crystal; space group; case; method; remark; result; lab value
Na2LiWO3F3; R3, #146; -; r²SCAN+D3(BJ); -; E_f -2.8 eV per atom; -
SrO2 (strontium oxide); Immm, #71; uniaxial strain ε = +2% along [100]; PBEsol; without LO-TO splitting; highest phonon wavenumber at q = 0 (without LO–TO splitting) 883 cm^-1; unstrained SrO2 (I4/mmm): highest zone-centre phonon = 865 cm⁻¹ (powder, Raman)